Calculated properties

Formula & Space group & Theory & Result & experiment \\
\hline
NiFeF$_{6}$ & P2$_{1}$/c & r2SCAN+U & volume per atom 12 Å^3/atom & - \\
ZrVGe & I4/mmm & r2SCAN meta-GGA & mass per unit volume 7.04 g/cm3 & - \\
KAgF$_{4}$ & I4/mcm & r2SCAN+rVV10 & formation enthalpy -1.9 eV/atom & - \\
ScCo$_{2}$ & P6$_{3}$/mmc & DFT (PBE) & theoretical E$_{gap}$ 0.0 eV & ScCo2 (MgCu2 type, Fd-3m): band gap = 0 eV (a metal, no gap) \\
Bi$_{2}$O$_{3}$ & P2$_{1}$/m & r2SCAN+rVV10 & formation enthalpy -1.3 eV/atom & Bi2O3 (P21/c): formation enthalpy = -573.9 kJ/mol \\
Li2MgSiO4 & P2/c & HSE06 hybrid DFT & theoretical E$_{gap}$ 7.9 eV & - \\
tetragonal CsAuI$_{3}$ & I4/mmm & HSE06 hybrid DFT & volume per atom 45 Å^3/atom & volume = 41.49 Å³/atom (297 K, diffraction) \\
NiZrTiS4 & Cm & r2SCAN+rVV10 & formation enthalpy -1.5 eV/atom & - \\
CaAlBO$_{4}$ & I-4 & HSE06 hybrid DFT & theoretical lowest direct bandgap 7.36 eV; mass per unit volume 3.04 g/cm3; decomposition energy ΔE$_{d}$ (compound minus competing phases) 174 meV per atom & - \\
Ti$_{4}$TcSi$_{3}$ & I4/mcm & r2SCAN meta-GGA & incompressibility 175 GPa & - \\
YNi$_{3}$P$_{2}$ & P6/mmm & r2SCAN meta-GGA & magnetization M 0.0 μ_B/atom & - \\
Li$_{4}$La$_{3}$Ge$_{4}$ & Immm & r2SCAN meta-GGA & volume per atom 22 Å^3/atom & volume = 21.33 Å³/atom (200 K, diffraction) \\
FeO & P-1 & r2SCAN+U & mass per unit volume 2.71 g/cm3; decomposition energy ΔE$_{d}$ (compound minus competing phases) 192 meV per atom & FeO (wüstite, NaCl type, Fm-3m): density = 5.7 g/cm³ (iron-deficient Fe1-xO) \\
Li3Cu8Se8 & P4/mmm & r2SCAN+rVV10 & magnetization M 0.0 μ_B/atom & - \\
KLaO2 & R-3m & HSE06 hybrid DFT & theoretical lowest direct bandgap 5.22 eV & - \\
Ti6ZnAl & P-6m2 & DFT (PBE) & formation enthalpy -0.2 eV/atom & - \\